DFT results

Within DFT-r2SCAN, Bi₂InTl (I4̄2d, No. 122) is found to have a density of states N(E) averaged over approximately E_F ± 0.2 eV of 0.126 states/eV per atom. Within DFT-PBEsol, CoScSi (P4/nmm, No. 129) (lattice parameters set to LuCoSi values) is found to have a mean nearest-neighbour (NN) spacing of 2.481 angstrom and an avg. NN distance at the Sc site (9 neighbors) of 2.833 angstrom. Within r2SCAN+SOC, V6PtGa (Pm-3) (remark: doubtful) is found to have a density of states N(E) averaged over approximately E_F ± 0.2 eV of 1.135 states/eV per atom. Within DFT-PBEsol, IrRuSi₂Sr (I4̄m2, No. 119) is found to have a bulk resistivity at room temperature of 18.9 μΩ-cm. Within DFT-r2SCAN, BaLa2SnO6 (R3) (-3% uniaxial strain along [0001]) is found to have an elastic strain energy of 3.264 meV per atom and a uniaxial stress (+ tensile, − compressive) of -2.028 GPa. Within DFT-PBEsol, AuBaNaSeTe (P2, No. 3) (uniaxially strained by -2.4% along [010], zero transverse strain) is found to have a lowest zone-center optical phonon frequency (negative if imaginary) of 35.35 cm^-1, a one-third of the trace of the high-frequency dielectric tensor of 6.455 and a static refractive index n(0) averaged over directions of 2.541. Within optB88-vdW, Ga4Al2As5P (Cm) (remark: doubtful: it includes the strain energy of another functional's geometry) is found to have an energy relative to the composition-weighted average of Ga₂AlP₃ and Ga₂AlAs₃ in their Cmc21 forms of 8.420 meV per atom. Within PET-OMat-S (machine-learned potential), Ag₄Ti₃ (I4/mmm, No. 139) is found to have a lowest zone-center optical phonon frequency (negative if imaginary) of 82.01 cm^-1. BCaMg₂N₃ (P6₃/mmc, No. 194) was studied in MACE-MPA-0 (machine-learned potential), where its cell volume per atom equals 14.5 Å³ per atom. Within r2SCAN50, MgGeN2 (R3m) is found to have a theoretical VBM–CBM gap of 4.68 eV. Experiment gives MgGeN2 (Pna21) a band gap of 4.28 eV (film, optical transmittance). ordered YTe₀.₂₅Se₀.₇₅At (Cm, No. 8) was studied in rVV10 (remark: doubtful: it relaxed to a cell whose proportions differ from the given one's by over 8%), where its harmonic mean of the directional hole effective masses equals 0.440 m0. ordered Hf₀.₅Ti₀.₅Ge₀.₅Si₁.₅ (C2, No. 5) was studied in DFT-r2SCAN, where its cell volume per atom equals 15.5 Å³ per atom. Within MN12-SX, wurtzite magnesium selenide ((101̄0) plane strained biaxially by -4.5%, remaining dimensions unchanged) is found to have a theoretical VBM–CBM gap of 4.05 eV. Experiment gives unstrained MgSe (zinc blende, F-43m) a band gap of 4.05 eV (300 K). Within MACE-MPA-0 (machine-learned potential), BaO₆PdTe₂ (C2/c, No. 15) is found to have a lowest zone-center optical phonon frequency (negative if imaginary) of 37.33 cm^-1. LiAsSe2 (R3m) was studied in PBE0, where its theoretical E_g^dir equals 2.415 eV. Experimentally, LiAsSe2 (Cc) has a band gap of 1.06 eV (powder). HSbSrZn (P3m1, No. 156) was studied in MACE-MPA-0 (machine-learned potential), where its bulk modulus equals 45 GPa. Within DFT-HSE06, Co₂NbSi₂ (I4/mmm, No. 139) (lattice parameters set to Co₂HfSi₂ values) is found to have a lowest zone-center optical phonon frequency (negative if imaginary) of 116.0 cm^-1. Fe₂InNb (Fm3̄m, No. 225) was studied in MACE-MPA-0 (machine-learned potential), where its longitudinal sound velocity v_l (polycrystalline) equals 5.420 km/s, its aggregate shear-wave velocity V_S equals 2.997 km/s and its Debye characteristic temperature from elastic data equals 403.8 K. AcSCl (F-43m) (+1% biaxial strain in the (111) plane) was studied in DFT-PBEsol, where its low-frequency dielectric constant equals 12.4. IrP₂Y (I4̄m2, No. 119) was studied in DFT-r2SCAN (remark: without LO-TO splitting), where its top zone-centre optical mode equals 373 cm^-1. ordered HgSn₀.₅Ge₀.₅P₂ (I4̄, No. 82) (lattice parameters set to Hg₂SnSiP₄ values) was studied in DFT-r2SCAN, where its lowest zone-center optical phonon frequency (negative if imaginary) equals 36.32 cm^-1. barium silicide (P6/mmm, No. 191) ((112̄0)-plane biaxial strain: -2%) was studied in DFT-HSE06, where its cell volume per atom equals 24.4 Å³ per atom. As measured, unstrained BaSi2 (P6/mmm) has a volume of 26.87 Å³/atom (diffraction). ordered Ga₀.₂₅Al₀.₇₅Sb (Amm2, No. 38) was studied in DFT-HSE06, where its theoretical E_g^dir equals 1.174 eV. Ge₂NiRu (P4/mmm, No. 123) was studied in DFT-r2SCAN, where its a equals 3.019 angstrom, its c equals 5.750 angstrom, its density equals 9.662 g cm⁻³ and its mean nearest-neighbour (NN) spacing equals 2.556 angstrom. F₄MgRbTl (I4mm, No. 107) (lattice parameters set to KMgTlF₄ values) was studied in DFT-r2SCAN, where its mean nearest-neighbour (NN) spacing equals 2.208 angstrom and its avg. NN distance at the Rb site (9 neighbors) equals 2.851 angstrom. Within DFT-r2SCAN, LaIrGa5 (P4/mmm) is found to have a density of 8.272 g cm⁻³, a mean nearest-neighbour (NN) spacing of 2.723 angstrom, an a of 4.409 angstrom, a c of 7.020 angstrom and an avg. NN distance at the Ir site (8 neighbors) of 2.569 angstrom. Within TM, S₆SnTaZr (P3m1, No. 156) (at p = 3 GPa) is found to have a density of states N(E) averaged over approximately E_F ± 0.2 eV of 0.280 states/eV per atom. Within DFT-r2SCAN, beta-strontium carbodiimide (R3̄m, No. 166) (remark: doubtful: two programs disagree under PBEsol) is found to have a CTE ∥ c at 300 K of -2.663 ppm/°C. IrPtSi (F4̄3m, No. 216) was studied in DFT-PBEsol, where its C44 equals 67.04 GPa, its Poisson's ratio (Voigt–Reuss–Hill average) equals 0.333, its longitudinal sound velocity v_l (polycrystalline) equals 5.018 km/s, its aggregate shear-wave velocity V_S equals 2.512 km/s and its Debye characteristic temperature from elastic data equals 341.8 K. Within EAM (force field), AgCu₄Ti (F4̄3m, No. 216) ([001]–[110] shear strain: +3%) (remark: without LO-TO splitting) is found to have a top zone-centre optical mode of 358 cm^-1. Within DFT-PBEsol, AuKPRb (P2₁/m, No. 11) (remark: doubtful) is found to have a one-third of the trace of the high-frequency dielectric tensor of 6.994 and a static refractive index n(0) averaged over directions of 2.645. Within r2SCAN+SOC, AlAuMgPt (F4̄3m, No. 216) (lattice parameters set to MgRhPtAl values) is found to have a theoretical VBM–CBM gap of 0.00 eV.